Simulation summary

Calculations on CoNi2Pt2 in R-3m with r2SCAN yield a ΔEf of 0.03 eV atom⁻¹.

Calculations on Zn2As2O7 in Fdd2 with r2SCAN yield a ρ of 4.85 g/cm³, a formation energy with respect to competing phases of 3 meV atom⁻¹ and a cohesive energy per atom of 4.08 eV atom⁻¹.

With r²SCAN0, we obtain for Mg8WO4(SO4)7 in Cm a calculated bandgap of 7.90 eV.

With HSE06, we obtain for Ba11SrLu23AgO48 in P1 a calculated bandgap of 1.53 eV.

With r2SCAN, we obtain for Ni5Pt6 in P1 a largest site-resolved magnetic moment of 1.05 μB, a magnetic polarization J of 0.52 T, an absolute DOS spin polarization at EF of 57 % and an energy gain of the FM state over the most stable alternative spin configuration of 50 meV per magnetic atom.

With r²SCAN+rVV10, we obtain for Ag2PdCl4 in Cmce a calculated minimum direct band gap of 1.21 eV.

Calculations on Ca3SnO in P63/mmc with r2SCAN yield a V/N of 22.7 Å^3/atom. In the lab, Ca3SnO (Pm-3m) shows a volume of 22.59 Å³/atom (diffraction).

With r2SCAN, we obtain for Ca4Ir7Ge6 in Im-3m a ΔEf of -0.66 eV atom⁻¹.